When tetragonal WSi2 (I4/mmm) is calculated with r²SCAN, the atomic volume is 13.5 Å³/atom. Experimentally, WSi2 (I4/mmm) has a volume of 13.48 Å³/atom (diffraction).
We ran optB88-vdW on In4N3P (P-43m) and found that its atomic volume is 18.3 Å³/atom.
We ran GGA-PBEsol on hcp Pd (P63/mmc) and found that its atomic volume is 14.6 Å³/atom. Experiment gives Pd (Fm-3m) a volume of 14.75 Å³/atom (diffraction).
When ordered Hg0.5Zn0.5S0.625Se0.375 (Cm) (under uniaxial strain of +2% in the [100] direction) is calculated with Stillinger-Weber (force field), the atomic volume is 23.7 Å³/atom.
When BaLa2O6Zr (P21/c) is calculated with GGA-PBEsol, the atomic volume is 16.8 Å³/atom.
When ordered Si0.125Ge0.875 (Cm) (ε_biax = +1% in the (010) plane) is calculated with PET-OMAD-S (machine-learned potential), the atomic volume is 22.7 Å³/atom.
We ran GGA-PBEsol on Co3Fe5Pd2 (P4/mmm) and found that its atomic volume is 11.9 Å³/atom.
When ordered Cd2P3I0.5Cl0.5 (C2) (ε_biax = +0.8% in the (010) plane) is calculated with r²SCAN, the atomic volume is 23.7 Å³/atom.
When TiW2 (Fmmm) is calculated with MACE-MPA-0 (machine-learned potential), the atomic volume is 16.1 Å³/atom.
We ran r²SCAN on ordered Cd0.8Hg0.2Te (Imm2) (under uniaxial strain of +1.5% in the [100] direction) and found that its atomic volume is 35.5 Å³/atom.
We ran GGA-PBE on AlAsP2Sb2 (P3m1) and found that its atomic volume is 30.5 Å³/atom.
We ran MACE-MPA-0 (machine-learned potential) on ZrTiVN3 (P3m1) (-1% biaxial strain in the (11-20) plane) and found that its atomic volume is 10.0 Å³/atom.
We ran MACE-MPA-0 (machine-learned potential) on Au2InGaO4 (C2/m) and found that its atomic volume is 14.0 Å³/atom.
We ran GGA-PBEsol on InCl (Cmcm) (-1.2% uniaxial strain along [010]) and found that its atomic volume is 27.4 Å³/atom. In experiments on unstrained InCl (P213), the volume is 29.56 Å³/atom (diffraction).
We ran WC on L12-ordered AuNi3 and found that its atomic volume is 12.3 Å³/atom.
When CuFe2Pd (P3m1) is calculated with GGA-PBEsol, the atomic volume is 12.4 Å³/atom.
We ran GGA-PBEsol on Al3B3N8Sc2 (Pm) (pressure: 2 GPa) and found that its atomic volume is 9.3 Å³/atom.
We ran SevenNet-0 (machine-learned potential) on C15 Co2Lu and found that its atomic volume is 14.6 Å³/atom. Experiment gives it a volume of 15.06 Å³/atom (diffraction).
We ran revPBE on ordered Ge0.5Si0.5O2 (Cc) and found that its atomic volume is 15.7 Å³/atom.
When ordered Nb0.5Ta0.5 (P4/mmm) is calculated with PET-OMat-S (machine-learned potential), the atomic volume is 18.6 Å³/atom.
When BaO9Sn3Sr2 (P4/mmm) (ε_biax = -1.6% in the (001) plane) is calculated with GGA-PBEsol, the atomic volume is 13.3 Å³/atom.
We ran GGA-PBE on Ta2O5 (Pmmn) (-1.5% uniaxial strain along [010]) and found that its atomic volume is 14.1 Å³/atom. Experimentally, unstrained Ta2O5 (Pmmm) has a volume of 12.73 Å³/atom (diffraction).
When HfN4Nb2Ta (P2/m) (pressure: 5 GPa) is calculated with GGA-PBEsol, the atomic volume is 10.6 Å³/atom.
When fcc platinum is calculated with GGA-PBEsol, the atomic volume is 15.0 Å³/atom. In experiments on Pt (Fm-3m), the volume is 15.09 Å³/atom (diffraction).